Computed values

MgZn3S2Te2 (C2)
functional: DFT (PBEsol)
V/N: 24.2 Å³/atom

Ir2CuAl6 (P-3m1, No. 164)
functional: rVV10
V/N: 17.2 Å³/atom

Nb2AlC (R-3m)
functional: hybrid DFT (HSE06)
V/N: 14.7 Å³/atom

AlGaS2Se (Cm, No. 8)
functional: SevenNet-0+D3(BJ) (machine-learned potential)
V/N: 21.8 Å³/atom

Hf2PbAs3 (P-4m2, No. 115)
functional: DFT (LDA)
V/N: 19.8 Å³/atom

TaNb3C2Sb2 (P3m1, No. 156)
functional: PET-OMat-S (machine-learned potential)
V/N: 16.1 Å³/atom

MgH4O2Cl2 (C2/m)
functional: DFT (PBEsol)
V/N: 12.6 Å³/atom
experiment: volume = 12.65 Å³/atom (298 K, diffraction)

YbOCl (R-3m)
functional: r2SCAN+D3(BJ)
V/N: 18.3 Å³/atom

CdSn2Se2Te (P3m1, No. 156), -1.5% isotropic strain within the (0001) plane
functional: DFT (r2SCAN)
V/N: 27.3 Å³/atom

KBaHgAs (F-43m)
functional: r2SCAN+D3(BJ)
V/N: 31.5 Å³/atom

As2SeSCl2 (Pm)
functional: SevenNet-0+D3(BJ) (machine-learned potential)
V/N: 23.7 Å³/atom

Ag2SiS3 (Cc), -3% uniaxial strain along [010]
functional: DFT (PBEsol)
V/N: 20.3 Å³/atom

Ru2AlSi2 (P-3m1, No. 164)
functional: AM05
V/N: 14.2 Å³/atom

HfZr3Zn2 (P4mm, No. 99)
functional: PET-OMat-S (machine-learned potential)
V/N: 20.3 Å³/atom

alpha-PbO2-type stannic oxide (Pbcn, No. 60)
functional: DFT (r2SCAN)
V/N: 11.9 Å³/atom
experiment: SnO2 (P42/mnm): volume = 11.91 Å³/atom (diffraction)

WO2Cl2 (tungsten(VI) dichloride dioxide) (Pmc2_1, No. 26)
functional: rVV10
V/N: 24.0 Å³/atom